Computed values

monoclinic LuAlS₃ (space group C2/m, monoclinic); MACE-MPA-0 (machine-learned potential); minimum optical phonon frequency ω_min at the Γ point (imaginary modes negative): 22.86 1/cm
hexagonal TiNbAlC (space group P-6m2, hexagonal), P-6m2 configuration, 33% heteroatomic pairs; PET-MAD-S 1.6 (machine-learned potential); atomic volume: 14.1 A^3/atom
Fe2NiPtB4 (space group Pm), -3% biaxial strain in the (001) plane; r²SCAN (remark: doubtful); atomic volume: 8.6 A^3/atom
alpha-GaN, uniaxial strain ∥ [1-100]: -1.2%; GGA-PBEsol (remark: without LO-TO splitting); highest-frequency Γ mode without LO–TO splitting: 681 1/cm [observed: unstrained GaN (P63mc): highest zone-centre phonon = 692 cm⁻¹ (300 K, inelastic x-ray scattering)]
monoclinic AuAg₇InSn (space group Pm, monoclinic), uniaxial strain ∥ [001]: +1.6%; r²SCAN; distance from indium to the furthest atom in its first coordination sphere: 3.189 Å; average transverse strain: -0.565 %
Ga2CS (space group P3m1); GGA-PBEsol; c44: 34.94 GPa; isotropic aggregate VP: 5.866 km s⁻¹; transverse sound velocity vt of the polycrystalline aggregate: 3.422 km s⁻¹; ΘD (elastic): 449.9 K
rhombohedral CoPdSi₄ (space group R-3m, rhombohedral), under uniaxial strain of -3% in the [0001] direction, other dimensions fixed; GGA-PBEsol; calculated band gap Eg: 0.00 eV
rhombohedral ScInGa₂O₆ (space group R3, rhombohedral), with the lattice vectors of ScInAl₂O₆; GGA-PBEsol; mean NN distance: 1.924 Å; ⟨dNN⟩ (Ga site, 6-fold coordination): 1.959 Å
rutile-type ZrO₂; GGA-PBE; energy relative to the P21/c phase: 44.41 meV/atom
tetragonal Ga₄AlP₂As₃ (space group I-4m2, tetragonal); PET-OMat-S (machine-learned potential); atomic volume: 22.5 A^3/atom
hexagonal Y2O2S (space group P-3m1); GW (G₀W₀@PBE); calculated band gap Eg: 4.77 eV [observed: band gap = 4.6 eV]
orthorhombic FeCdIn₈ (space group C222, orthorhombic), sheared by +1.8% between the [010] and [100] axes; GGA-PBEsol; mean NN distance: 2.700 Å; minimum first-shell distance around In: 2.650 Å; distance from indium to the furthest atom in its first coordination sphere: 3.476 Å